formula, space group, case, method, remark, result, experimental value
trigonal ZnCdTe2, P3m1, -, PET-OMAD-S (machine-learned potential), -, formation enthalpy -0.4 eV per atom, -
4H-SiC, -, under biaxial strain of -2.4% in the (0001) plane, HSE06@PBE, -, calculated band gap 3.0 eV, "unstrained SiC (4H, P63mc): band gap = 3.2 eV (indirect)"
orthorhombic TiHfSi4, Amm2, -, GGA-PBEsol, -, electronic density of states near the Fermi level (within about 0.2 eV) 0.233 states/eV per atom, -
MnFeNi6, P4/mmm, "+2.4% biaxial strain in the (001) plane, other dimensions held", GGA-PBE, -, average nearest-neighbour interatomic distance 2.537 Å; minimum distance from Ni to its nearest neighbors 2.528 Å; maximum distance from Ni to its first-shell neighbors 2.610 Å, -
trigonal Ge2SbAlTe5, P3m1, ordered P3m1 structure with 20% unlike-atom pairs, rev-vdW-DF2, -, calculated band gap 0.0 eV, -
monoclinic MnHgS2, Cm, -, GGA-PBEsol, -, ρ 5.894 g/cc; average nearest-neighbour interatomic distance 2.386 Å; cell length a 6.803 Å; b lattice parameter 4.016 Å; length of lattice vector c 6.594 Å; conventional-cell β 90.95 °, -
cubic Co2Hf, Fd-3m, -, DFT-LDA, doubtful, formation enthalpy -0.5 eV per atom, "formation enthalpy = -118.2 kJ/mol (298 K, direct synthesis calorimetry)"
orthorhombic SnGeSe2, Pmn2_1, ordered Pm structure with 100% unlike-atom pairs, HSE06@PBE, -, calculated band gap 0.8 eV, -